Computed values

When α-PbO [P4/nmm] (+3% axial strain in the [001] direction) is calculated with LDA, the mean atomic volume is 19.3 Å³ per atom. Experiment gives unstrained PbO (P4/nmm) a volume of 19.83 Å³/atom (295 K, diffraction).